Computed values

r²SCAN run on SrIrBe2 (R-3m, #166), (0001) facet finished: electron work function = 2.2 eV
the study of doping limits (r2SCAN+rVV10, against HSE06's band edges) run on Cs2PdBr4 (P4/mmm) finished: p-type doping limit above the VBM = 1.22 eV, n-type doping limit below the CBM = 0.54 eV, lower of the two doping limits, each measured into the gap from its band edge = 0.54 eV
Our DFT code (r2SCAN) run on ZnTe doped to 10^16.7 cm⁻³ with copper and grown at 700 °C with the anion chemical potential a fraction 0.75 of the way from the anion-poor to the anion-rich limit finished: log10 of the hole concentration in cm⁻³ = 18.16, acceptor ionization energy EA = 0.0873 eV, log10 dopant solubility [cm^-3] = 20.14, thermodynamic supersaturation = -1.05 eV
r²SCAN run on PdTh2N2 (I4/mmm, #139) finished: mass density = 9.79 g/cm^3, formation energy with respect to competing phases = 88 meV/atom, atomization energy per atom = 6.60 eV atom⁻¹
r2SCAN+rVV10 run on BaCaPt (P4/nmm, #129), (0 0 1) facet finished: specific surface energy = 0.4 J/m^2
r²SCAN run on Sm2Bi4O9 (Ibam, #72) finished: mass density = 8.13 g/cm^3, formation energy with respect to competing phases = -7 meV/atom
r2SCAN+rVV10 run on NaY2Ru (Fm-3m, #225) finished: formation energy per atom = 0.0 eV atom⁻¹
r2SCAN+rVV10 run on orthorhombic germanium monosulfide, (1 0 0) facet finished: ionization energy calculated with the slab's functional = 4.96 eV, χ (same functional as the slab calculation) = 3.68 eV [lab value: GeS (Pnma): electron affinity 4.11 eV (photoemission ionisation energy minus band gap); GeS (orthorhombic layered, Pnma): ionisation energy 5.74 eV (XPS)]
PET-MAD, on a structure that it relaxed and DFT didn't run on HfTi4Te4 (I4/m, #87), (1 1 0) facet finished: E_ads(H) (MLIP relaxation and energy) = -0.52 eV, MLIP adsorption energy of OH (MLIP-relaxed structure) = -1.37 eV, adsorption energy difference E_ads(H) − E_ads(OH) from MLIP relaxations = 0.84 eV
HSE06+D3 run on Cu3TaTe4 (P-43m) finished: calculated smallest direct gap = 2.22 eV, mass density = 7.45 g/cm^3, formation energy with respect to competing phases = -9 meV/atom
Our DFT code (PBE, 216 sites) run on complex of NV⁻ and a pair of side-position Ge impurities in diamond at an applied strain of (0, +2, −2)% finished: axial ZFS parameter = 2470 MHz, ¹³C anisotropic hyperfine parameter b (C1 site) = 23.3 MHz
r²SCAN run on CsNb2Se4 (Pmm2), (001) surface, another cut finished: specific surface energy = 0.8 J/m^2
HSE06, with the vacuum from r2SCAN run on Th2N2Te (I4/mmm), (001) surface finished: electron affinity χ calculated with HSE06 = 3.84 eV, HSE06-calculated ionization energy (IE) = 6.21 eV
PBE bands corrected to HSE06 with PBE electron-phonon scattering, in energy-diffusion and device equations run on 20 µm thick 2H-SiC layer with a doping concentration of 3 × 10¹⁵ cm⁻³ finished: VBR = 1920 V
VASP (PBEsol with hybrid band edges) run on Si, doped with 10^16.1 cm⁻³ In and 10^20 cm⁻³ Sn, grown at 550 °C with 10^0 bar of hydrogen (remark: an upper limit) finished: log₁₀(compensating charge density/cm⁻³) = 12
r²SCAN run on Nb2O4BrCl (Pmn2_1, #31) finished: cell volume per atom = 17 Å³ per atom
GGA-PBE run on CsLiZr2S4 (R-3m, #166) finished: net magnetic moment μ = 0.0 μ_B/atom
r2SCAN+rVV10 run on BiTe3 (C2, #5) finished: net magnetic moment μ = 0.0 μ_B/atom
RPBE against the same mixture run on WMo7N12 (Cm, #8), compare: mixture finished: RPBE formation energy with respect to the mixture of competing phases = 67 meV/atom
HSE06+D3 run on mercuric sulfate (HgSO4) (Pmn2_1, #31) finished: calculated band gap = 3.3 eV [lab value: band gap 4.13 eV (298 K, UV-Vis-NIR transmittance)]
r²SCAN run on LiGaCl4 (P21/c) finished: formation energy per atom = -1.6 eV atom⁻¹
r2SCAN+rVV10 run on ThSnI6 (P-31c, #163), In atom occupying a Sn lattice site (In_Sn) finished: emission linewidth at RT = 0.41 eV, Huang-Rhys factor of the defect = 51.1
the study of a defect (r2SCAN, against HSE06's band edges, with one trapped carrier's self-interaction removed) run on Mg2RhTaO6 (R3, #146), Li atom occupying a Mg lattice site (Li_Mg) finished: defect formation energy at mid-gap under the most favorable growth conditions = -0.31 eV, acceptor-related photoluminescence band maximum ħω_max = 2.26 eV, classical capture barrier height in the configuration coordinate diagram = 1.47 eV
r²SCAN run on LuSiCN (R-3m, #166) finished: formation energy per atom = -0.8 eV atom⁻¹